Crystal	Symmetry	System	Method	Theoretical Eg^dir [eV]	expt.
BaCuTeF	P4/nmm	structure from r2SCAN relaxation	PBEsol-1/2	2.14	band gap = 2.3 eV
BaLa₂In₂Se₇	Pbam	-	DFT (PBEsol)	0.63	-